Formula	Symmetry	System	Functional	Remark	Result	experimental value
HfZr3N4	C2/m	+2.4% uniaxial strain along [010]	LDA (VWN)	-	mean density of states in a window of roughly ±0.2 eV centred on EF 0.322 states/eV per atom	-
ZrTiMoC	P-6m2	-	LDA	-	mean density of states in a window of roughly ±0.2 eV centred on EF 0.902 states/eV per atom	-
SrBaRu2O6	Fm-3m	biaxially strained by -4.5% in the (001) plane, cell otherwise fixed	GGA-PBE	doubtful	mean density of states in a window of roughly ±0.2 eV centred on EF 0.772 states/eV per atom; largest local magnetic moment (spin contribution) 0.273 μB	-
CaCu5-type LaCo5	P6/mmm	(0001) biaxial strain, ε = +2%	vdW-DF2	-	mean density of states in a window of roughly ±0.2 eV centred on EF 1.679 states/eV per atom; spin polarization near the Fermi level -81.38 %; largest local magnetic moment (spin contribution) 1.487 μB	unstrained LaCo5 (P6/mmm): ordered moment 1.6 μB (for Co, 293 K, time-of-flight neutron powder diffraction)
HfC	P63/mmc	-	GGA-PBE	-	mean density of states in a window of roughly ±0.2 eV centred on EF 0.087 states/eV per atom	-
Sr2ScMnO5F	Pmmm	-	GGA-PBEsol	not the ground state; doubtful	mean density of states in a window of roughly ±0.2 eV centred on EF 0.119 states/eV per atom; spin polarization near the Fermi level 94.14 %	-
TiTaVSi6	P2	biaxially strained by +2% in the (100) plane, cell otherwise fixed	optB86b-vdW	-	mean density of states in a window of roughly ±0.2 eV centred on EF 0.321 states/eV per atom	-
KSnPBr2	P-6m2	-	GGA-PBEsol	doubtful	mean density of states in a window of roughly ±0.2 eV centred on EF 0.561 states/eV per atom	-
Ca2FeO3Cl	-	nanosheet	GGA-PBEsol	-	mean density of states in a window of roughly ±0.2 eV centred on EF 0.332 states/eV per atom; spin polarization near the Fermi level -71.72 %; largest local magnetic moment (spin contribution) 3.193 μB	-
NdRh3C	Pm-3m	biaxially strained by +1.5% in the (001) plane, cell otherwise fixed	revPBE	doubtful	mean density of states in a window of roughly ±0.2 eV centred on EF 0.186 states/eV per atom	-
ZrMoN2	R-3m	-	r²SCAN	-	mean density of states in a window of roughly ±0.2 eV centred on EF 0.514 states/eV per atom; Fermi velocity averaged over the Fermi surface 4.834 10⁵ m/s	-
In2Ga2As3Bi	P3m1	-	GGA-PBEsol	-	mean density of states in a window of roughly ±0.2 eV centred on EF 0.136 states/eV per atom	-
ZrTiN2	R-3m	-	TPSS	-	mean density of states in a window of roughly ±0.2 eV centred on EF 0.404 states/eV per atom	-
B20 MnSi	P213	-	GGA-PBEsol	-	mean density of states in a window of roughly ±0.2 eV centred on EF 0.660 states/eV per atom; spin polarization near the Fermi level -47.25 %; largest local magnetic moment (spin contribution) 1.021 μB	ordered moment 0.4 μB (B20, for Mn, approximate, helical ordered state)
Ca3In	Fm-3m	biaxially strained by +1.5% in the (111) plane, cell otherwise fixed	GGA-PBE	-	mean density of states in a window of roughly ±0.2 eV centred on EF 0.660 states/eV per atom; Fermi velocity averaged over the Fermi surface 4.540 10⁵ m/s; E_strain 3.249 meV/atom; average in-plane stress (tensile positive) 0.982 GPa	-
HfTi2Si2	I4/mmm	on the lattice of HfNi2Si2	GGA-PBEsol	-	mean density of states in a window of roughly ±0.2 eV centred on EF 0.628 states/eV per atom	-
PtSTe	Cm	-	GGA-PBE	-	mean density of states in a window of roughly ±0.2 eV centred on EF 0.541 states/eV per atom	-
PdNiGe2	Pmn21	uniaxial strain ε = +1.5% along [001]	GGA-PBE	-	mean density of states in a window of roughly ±0.2 eV centred on EF 0.274 states/eV per atom	-
ZrNbBSi	R3m	-	PW91	-	mean density of states in a window of roughly ±0.2 eV centred on EF 0.381 states/eV per atom; Fermi velocity averaged over the Fermi surface 3.810 10⁵ m/s	-
SrZrPt2Bi2	R3m	biaxially strained by +2.25% in the (0001) plane, cell otherwise fixed	GGA-PBEsol	-	mean density of states in a window of roughly ±0.2 eV centred on EF 0.140 states/eV per atom; E_strain 15.12 meV/atom; average in-plane stress (tensile positive) 4.158 GPa	-
SrSnPb2	P4/mmm	at 1.5 GPa	PBE+D3(BJ)	doubtful	mean density of states in a window of roughly ±0.2 eV centred on EF 0.337 states/eV per atom; Fermi velocity averaged over the Fermi surface 5.069 10⁵ m/s	-
TiMoSi	P-62m	on the lattice of TiCoSi	GGA-PBEsol	-	mean density of states in a window of roughly ±0.2 eV centred on EF 0.872 states/eV per atom	-
TiNiAl2	Fm-3m	-	GGA-PBE	-	mean density of states in a window of roughly ±0.2 eV centred on EF 1.032 states/eV per atom; Fermi velocity averaged over the Fermi surface 2.159 10⁵ m/s; spin polarization near the Fermi level 12.24 %; G_Hill 14.01 GPa; Young's modulus (Voigt–Reuss–Hill average) 40.46 GPa; elastic tensor component C11 123.5 GPa	-
Ti5C2N3	R-3m	-	LDA	-	mean density of states in a window of roughly ±0.2 eV centred on EF 0.336 states/eV per atom	-